{"formula": "C1 Mo1 Ru1 V1", "sg": "P-3m1", "xc": "optB88-vdW", "remark": "doubtful: it includes the strain energy of another functional's geometry", "formation energy [eV atom⁻¹]": -0.20}
{"formula": "As2 Ba4 Br1 I1", "sg": "R-3m", "xc": "DFT (r2SCAN)", "formation energy [eV atom⁻¹]": -1.88}
{"formula": "Hf1 Mo1 S8 Sn2", "sg": "C2/m", "case": "at 1 GPa", "xc": "DFT (r2SCAN)", "cell volume per atom [Å³/atom]": 22.6}
{"formula": "Sr2Pd3", "sg": "Immm", "xc": "MACE-MPA-0 (machine-learned potential)", "formation energy [eV atom⁻¹]": -0.61}
{"formula": "Ti2Ni3", "sg": "C2/m", "xc": "r2SCAN-L", "formation energy [eV atom⁻¹]": -0.35}
{"formula": "C2 Sc3", "sg": "R-3m", "xc": "hybrid DFT (HSE06)", "N(E) within ~0.2 eV of E_F [states/eV per atom]": 0.187, "single-crystal elastic constant C11 [GPa]": 227.2, "single-crystal elastic constant C12 [GPa]": 63.20, "single-crystal elastic constant C13 [GPa]": 14.01, "single-crystal elastic constant C33 [GPa]": 100.9, "single-crystal elastic constant C44 [GPa]": 0.10}
{"formula": "Co3 Pt1 Ru2 Ta2", "sg": "C2/m", "xc": "PET-OMat-S (machine-learned potential)", "K_0 [GPa]": 238}
{"formula": "Al1 Ga1 Te3", "sg": "R32", "xc": "DFT (LDA)", "cell volume per atom [Å³/atom]": 26.1}
{"formula": "2H-tungsten disulfide", "sg": "P6_3/mmc", "case": "-4.5% uniaxial strain along [1-100]", "xc": "rev-vdW-DF2", "E_strain [meV atom⁻¹]": 28.93, "uniaxial stress σ (positive in tension) [GPa]": -11.60}
{"formula": "B1 Ga1 N2", "sg": "P-4m2", "xc": "hybrid DFT (HSE06)", "crystal density [g/cm³]": 5.404, "avg. NN distance r_NN [Å]": 1.702, "average distance from Ga to its 4 nearest neighbors [Å]": 1.892, "average distance from B to its 4 nearest neighbors [Å]": 1.639}
{"formula": "Au4 Rb4 S1 Se2 Te1", "sg": "Imm2", "case": "at 4 GPa", "xc": "DFT (r2SCAN)", "theoretical band-gap energy [eV]": 2.04}
{"formula": "Mg2Cd5Se7", "sg": "R3m", "xc": "hybrid DFT (HSE06)", "formation energy [eV atom⁻¹]": -0.95}
{"formula": "Ga3 Gd1 O6", "sg": "R3", "case": "+2.4% uniaxial strain along [0001], other dimensions held", "xc": "hybrid DFT (HSE06)", "theoretical band-gap energy [eV]": 4.34}
{"formula": "Ca1 Cu4 Zn2", "sg": "I4/mmm", "xc": "DFT-PBEsol", "remark": "without LO-TO splitting", "highest phonon wavenumber at q = 0 (without LO–TO splitting) [cm^-1]": 268}
{"formula": "Ag3 Cl6 Sc1", "sg": "R-3", "xc": "MACE-MPA-0 (machine-learned potential)", "K_0 [GPa]": 35}
{"formula": "Ti2MoRu", "sg": "P4/mmm", "xc": "DFT (r2SCAN)", "cell volume per atom [Å³/atom]": 15.0}
{"formula": "Nb1 Sn1 Y1", "sg": "P4/nmm", "xc": "hybrid DFT (HSE06)", "theoretical band-gap energy [eV]": 0.00}
{"formula": "Al3 Rh5", "sg": "Cmmm", "xc": "DFT-PBEsol", "remark": "without LO-TO splitting", "highest phonon wavenumber at q = 0 (without LO–TO splitting) [cm^-1]": 378}
{"formula": "Al3 Mo1 Sc2", "sg": "R-3m", "xc": "optB86b-vdW", "theoretical band-gap energy [eV]": 0.00}
{"formula": "Ba1 Fe2 P4 Rh2 Sr1", "sg": "C222", "xc": "DFT-PBEsol", "longitudinal wave speed c_L in a polycrystal [km/s]": 5.297, "polycrystalline transverse sound velocity [km/s]": 3.028, "θ_D from the mean sound velocity [K]": 384.4}
{"formula": "B1 Ni6 Si2", "sg": "P-62m", "xc": "DFT (r2SCAN)", "theoretical band-gap energy [eV]": 0.00}
{"formula": "K3 O2 Rb1", "sg": "P-4m2", "xc": "PET-OMAD-S (machine-learned potential)", "cell volume per atom [Å³/atom]": 22.2}
{"formula": "rock-salt indium nitride", "sg": "Fm-3m", "case": "-2.4% biaxial strain in the (110) plane, other dimensions held", "measured": "unstrained InN (P63mc): band gap 0.7 eV (photoluminescence)", "xc": "hybrid DFT (HSE06)", "theoretical minimum direct band gap [eV]": 2.334, "E_strain [meV atom⁻¹]": 22.33, "⟨σ_∥⟩ (tension positive) [GPa]": -12.64}
{"formula": "Cl2 H1 Rb1", "sg": "I4/mcm", "xc": "r2SCAN+D4", "static relative permittivity": 7.5}
{"formula": "Bi2 Br1 O4 Sm1", "sg": "P4/mmm", "xc": "DFT (r2SCAN)", "N(E) within ~0.2 eV of E_F [states/eV per atom]": 0.584, "spin polarisation in the vicinity of the Fermi level [%]": 100, "maximum atom-resolved spin moment [μB]": 4.987}
{"formula": "Al4 Si1", "sg": "I4/m", "xc": "hybrid DFT (HSE06)", "formation energy [eV atom⁻¹]": 0.12}
{"formula": "Ag3 Fr1 Rb2 Sb2", "sg": "R-3m", "xc": "hybrid DFT (HSE06)", "theoretical band-gap energy [eV]": 1.75}
{"formula": "Se3 Sr4 Te1", "sg": "R-3m", "xc": "SevenNet-l3i5 (machine-learned potential)", "Hill shear modulus [GPa]": 18.93, "E_VRH [GPa]": 48.63, "single-crystal elastic constant C11 [GPa]": 60.82, "single-crystal elastic constant C12 [GPa]": 23.04, "single-crystal elastic constant C13 [GPa]": 28.43, "single-crystal elastic constant C33 [GPa]": 56.53}
{"formula": "rhombohedral graphite (carbon)", "sg": "R-3m", "case": "-0.8% biaxial strain in the (0001) plane", "xc": "DFT (LDA)", "E_strain [meV atom⁻¹]": 4.626, "⟨σ_∥⟩ (tension positive) [GPa]": -10.87}
{"formula": "Al1 La1 S1 Se1", "sg": "Pm", "case": "-0.8% biaxial strain in the (001) plane", "xc": "DFT-PBEsol", "E_strain [meV atom⁻¹]": 1.199, "⟨σ_∥⟩ (tension positive) [GPa]": -1.050}
{"formula": "Mo3IrRhAl3", "sg": "P3m1", "xc": "DFT-PBEsol", "K_0 [GPa]": 205}
{"formula": "Ti2InN", "sg": "R3m", "measured": "Ti2InN (hexagonal, P63/mmc): density 6.54 g/cm³ (X-ray density)", "xc": "DFT (r2SCAN)", "crystal density [g/cm³]": 6.514, "avg. NN distance r_NN [Å]": 2.313, "a [Å]": 3.060, "c [Å]": 21.18, "average of the 12 shortest interatomic distances from the In site [Å]": 3.022}